Simulation summary

LAK predicts that spinel CdCr2S4 (No. 227) has a net magnetization of 0.86 μ_B/atom. When it is measured, the saturation moment per atom is 0.8286 μB (single crystal, 4.5 K, SQUID magnetometry at 1 T).